Computed values

We ran LDA on Sc2BaSnO6 [R3, No. 146] and found that its computed minimum direct band gap is 2.823 eV.
We ran r²SCAN on Te2Ta2O9 [Fdd2, No. 43] (in the unit cell of Te2V2O9) and found that its computed minimum direct band gap is 3.390 eV.
We ran PBE on ordered Sc0.5Al0.5N [R-3m, No. 166] and found that its computed minimum direct band gap is 2.553 eV.
When GeSiO4 [P2/c] is calculated with WC, the computed minimum direct band gap is 2.839 eV.
We ran PBEsol on LuBiAl2O6 [R3, No. 146] (under biaxial strain of -2.4% in the (0001) plane) and found that its computed minimum direct band gap is 2.970 eV.
We ran PBEsol on ordered Sn0.5Si0.5O2 [F-43m, No. 216] and found that its computed minimum direct band gap is 2.953 eV.
When TiO2 [P42/nmc, No. 137] (in the unit cell of HfO2) is calculated with r²SCAN0, the computed minimum direct band gap is 4.677 eV. In experiments on unstrained TiO2 (anatase, I41/amd), the smallest direct gap is 3.98 eV (experiment quoted from earlier work).
We ran HSE03 on YPS4 [I-4, No. 82] (in the unit cell of InPS4) and found that its computed minimum direct band gap is 3.165 eV.
When Cs2NaCuO2 [C2/m] is calculated with HSE06, the computed minimum direct band gap is 2.476 eV.
When Ba2SnTiO6 [P4/mmm, No. 123] (under biaxial strain of +0.8% in the (001) plane) is calculated with r²SCAN, the computed minimum direct band gap is 3.213 eV.
When Ga2AlPAs2 [Cm, No. 8] (under biaxial strain of +1% in the (001) plane) is calculated with HSE06@PBE, the computed minimum direct band gap is 1.977 eV.
We ran r²SCAN+D4 on CsHClF [Ima2, No. 46] (under biaxial strain of -0.5% in the (010) plane) and found that its computed minimum direct band gap is 5.930 eV.
We ran HSE06@PBE on ordered Hf0.5Zr0.5O2 [P-4m2, No. 115] (under biaxial strain of +1.2% in the (001) plane) and found that its computed minimum direct band gap is 6.156 eV.
We ran PBE0@PBE on Sr2Si [Pnma] and found that its computed minimum direct band gap is 1.402 eV.
We ran PBE on InAl2P2Sb [P3m1] and found that its computed minimum direct band gap is 0.432 eV.
We ran SCAN on ScGaN2 [R-3m] and found that its computed minimum direct band gap is 3.365 eV.
When ZrSiC2 [P63mc, No. 186] (in the unit cell of TiSiC2) is calculated with HSE06, the computed minimum direct band gap is 0.958 eV.
When InGaO3 [R-3] (+1.6% biaxial strain in the (0001) plane) is calculated with GW (G0W0@PBE), the computed minimum direct band gap is 2.995 eV. In experiments on unstrained InGaO3 (β-Ga2O3 type, C2/m), the band gap is 3.3 eV (approximate).
We ran PBEsol on Bi2O2S [I4/mmm, No. 139] and found that its computed minimum direct band gap is 1.595 eV.
We ran LDA on InAl3B4N8 [Pmm2, No. 25] and found that its computed minimum direct band gap is 0.537 eV.
When Janus SnSSe [P3m1] is calculated with HSE06@PBE, the computed minimum direct band gap is 1.985 eV.
We ran HSE06 on NaLi2H3 [P-3m1, No. 164] and found that its computed minimum direct band gap is 4.880 eV.
We ran PBE0 on Ba2ScNbO6 [Fm-3m, No. 225] (in the unit cell of Ba2YNbO6) and found that its computed minimum direct band gap is 4.708 eV.
We ran HSE06 on Cu2Al2Se3Te [C2] (+1.6% uniaxial strain along [100]) and found that its computed minimum direct band gap is 1.935 eV.
We ran LDA on In3Ga2Al3P8 [Cm, No. 8] (under biaxial strain of -0.75% in the (001) plane) (remark: doubtful: the result may owe much to the strain of another method's geometry) and found that its computed minimum direct band gap is 1.257 eV.
When Na4HgP2 [R-3m, No. 166] is calculated with PBE0@PBE, the computed minimum direct band gap is 2.460 eV.
When LaYAl2O6 [I-42m] is calculated with PBE, the computed minimum direct band gap is 3.627 eV.
When MoSSe [P-6m2, No. 187] is calculated with HSE06@PBE, the computed minimum direct band gap is 1.483 eV.
We ran LAK on ordered GaP0.25As0.75 [R3m, No. 160] (-4.5% [0001] uniaxial strain, lateral dimensions fixed) and found that its computed minimum direct band gap is 1.101 eV. Experimentally, GaP0.25As0.75 (alloy, F-43m) has a band gap of 1.72 eV (film, photoluminescence).
We ran SCAN on ferroelectric LiNbO3 [R3c] (-3% uniaxial strain along [11-20]) and found that its computed minimum direct band gap is 3.783 eV. Experiment gives unstrained LiNbO3 (R3c) a smallest direct gap of 4.12 eV (optical absorption).
We ran mBJ on Sr2ZrTiO6 [Fm-3m, No. 225] and found that its computed minimum direct band gap is 3.384 eV.
We ran HSE06+D3(BJ) on ordered Ge0.5Si2.5N4 [Pm, No. 6] (under biaxial strain of -1% in the (010) plane) and found that its computed minimum direct band gap is 5.801 eV.